MgAl3B8 (Pmmm) (+1.2% biaxial strain in the (001) plane) was studied in DFT (PBEsol), where its lattice parameter a equals 3.305 angstrom, its lattice parameter b equals 5.302 angstrom, its lattice parameter c equals 6.019 angstrom, its calculated density equals 3.019 g cm⁻³, its nearest-neighbor distance averaged over all atoms equals 1.957 angstrom and its smallest first-neighbour distance of boron equals 1.730 angstrom. Within DFT (PBE), SiGe (C2/c) is found to have a lattice parameter a of 7.921 angstrom, a lattice parameter b of 7.919 angstrom, a lattice parameter c of 6.854 angstrom, a calculated density of 3.810 g cm⁻³, a nearest-neighbor distance averaged over all atoms of 2.397 angstrom and a β angle of the conventional unit cell of 125.2 degrees. InAlGe (P6_3/mmc) was studied in DFT (PBEsol), where its lattice parameter a equals 4.346 angstrom, its lattice parameter c equals 8.085 angstrom, its calculated density equals 5.384 g cm⁻³, its nearest-neighbor distance averaged over all atoms equals 2.747 angstrom, its smallest first-neighbour distance of germanium equals 2.509 angstrom and its longest Ge–neighbour distance in the first coordination sphere equals 2.509 angstrom. MoVS4 (P-6m2) was studied in PBE+D3(BJ), where its lattice parameter a equals 3.143 angstrom, its lattice parameter c equals 11.82 angstrom, its calculated density equals 4.518 g cm⁻³ and its nearest-neighbor distance averaged over all atoms equals 2.369 angstrom. V4InC3 (P6_3/mmc) (+3% biaxial strain in the (0001) plane) was studied in DFT (PBE), where its lattice parameter a equals 3.050 angstrom, its lattice parameter c equals 22.97 angstrom, its calculated density equals 6.365 g cm⁻³, its nearest-neighbor distance averaged over all atoms equals 2.173 angstrom, its smallest first-neighbour distance of vanadium equals 2.018 angstrom and its longest V–neighbour distance in the first coordination sphere equals 2.139 angstrom. Within DFT-LDA, silver gallium oxide (AgGaO2) (P3m1) is found to have a lattice parameter a of 3.090 angstrom, a lattice parameter c of 6.114 angstrom, a calculated density of 6.885 g cm⁻³ and a nearest-neighbor distance averaged over all atoms of 1.913 angstrom. Within DFT (PBE), a sheet of PdTa2S3Se3 (+4.8% uniaxial strain in its plane, at right angles to a shortest lattice vector) is found to have a lattice parameter a of 3.310 angstrom, a lattice parameter b of 19.58 angstrom, a nearest-neighbor distance averaged over all atoms of 2.483 angstrom, a thickness between the outermost atoms of 3.668 angstrom, a smallest first-neighbour distance of selenium of 2.500 angstrom and a longest Se–neighbour distance in the first coordination sphere of 3.457 angstrom. chromium(II) iodide (CrI2) (P2_1) (+4.5% biaxial strain in the (010) plane) was studied in r²SCAN+D3(BJ), where its lattice parameter a equals 4.085 angstrom, its lattice parameter b equals 13.19 angstrom, its lattice parameter c equals 4.425 angstrom, its calculated density equals 4.787 g cm⁻³, its nearest-neighbor distance averaged over all atoms equals 2.774 angstrom and its smallest first-neighbour distance of iodine equals 2.774 angstrom. When unstrained CrI2 (monoclinic, C2/m) is measured, the density is 5.196 g/cm³. Mn2FeNi (P4/mmm) was studied in DFT (PBEsol), where its lattice parameter a equals 2.830 angstrom, its lattice parameter c equals 5.597 angstrom, its calculated density equals 8.312 g cm⁻³ and its nearest-neighbor distance averaged over all atoms equals 2.432 angstrom. Within DFT (PBEsol), Mg3PAs (Cmme) (-1.2% uniaxial strain along [001]) is found to have a lattice parameter a of 8.488 angstrom, a lattice parameter b of 8.732 angstrom, a lattice parameter c of 5.997 angstrom, a calculated density of 2.672 g cm⁻³, a nearest-neighbor distance averaged over all atoms of 2.600 angstrom and a smallest first-neighbour distance of magnesium of 2.579 angstrom. silicon carbide (SiC) (Imm2) was studied in DFT (PBEsol), where its lattice parameter a equals 2.937 angstrom, its lattice parameter b equals 2.938 angstrom, its lattice parameter c equals 24.37 angstrom, its calculated density equals 3.166 g cm⁻³, its nearest-neighbor distance averaged over all atoms equals 1.810 angstrom and its smallest separation between any silicon atom and another atom equals 1.848 angstrom. When SiC (6H, P63mc) is measured, the density is 3.21 g/cm³. Within DFT (PBEsol), MgLa2Ge2 (P4/mbm) (-1% uniaxial strain along [110]) is found to have a lattice parameter a of 7.485 angstrom, a lattice parameter c of 4.469 angstrom, a calculated density of 5.934 g cm⁻³, a nearest-neighbor distance averaged over all atoms of 2.846 angstrom, a smallest first-neighbour distance of lanthanum of 3.085 angstrom and a longest La–neighbour distance in the first coordination sphere of 3.902 angstrom. In experiments on unstrained MgLa2Ge2 (P4/mbm), a = 7.591, c = 4.486 Å (powder X-ray diffraction).